DFT results

NbNiBiO$_5$ in Pm; r2SCAN+rVV10; average volume per atom 13.7 A^3/atom
GaAg$_2$LaS$_4$ in I222; HSE06; average volume per atom 21.9 A^3/atom
Zn$_2$SiS$_4$ in I$\bar{4}$; HSE06; average volume per atom 20.4 A^3/atom
SnBiSbO$_6$ in P312; HSE06; average volume per atom 13.7 A^3/atom
KAuF$_4$ (potassium tetrafluoroaurate) in I4/mcm; r²SCAN; average volume per atom 17.0 A^3/atom; vs experimental value: volume = 17.01 Å³/atom (diffraction)
In$_3$Cs$_2$ in I4/mmm; r2SCAN+rVV10; average volume per atom 39.4 A^3/atom; vs experimental value: In3Cs2 (I-4m2): volume = 39.42 Å³/atom (diffraction)
GaFeAs$_2$ in I$\bar{4}$2d; r²SCAN; average volume per atom 22.1 A^3/atom
ice XIc (water); r2SCAN+D4; average volume per atom 10.0 A^3/atom; vs experimental value: H2O (R-3): volume = 8.32 Å³/atom (diffraction)
SnZr$_3$ in Fm$\bar{3}$m; PBE; average volume per atom 22.3 A^3/atom; vs experimental value: SnZr3 (Pm-3n): volume = 22.31 Å³/atom (diffraction)
Ag$_2$NaHS$_2$ in P3m1; r²SCAN; average volume per atom 18.4 A^3/atom
LaPt2CdIn in I-4m2; PBEsol; average volume per atom 21.7 A^3/atom
Au$_2$SrSi$_2$ in I4/mmm; r²SCAN; average volume per atom 19.9 A^3/atom; vs experimental value: volume = 19.36 Å³/atom (diffraction)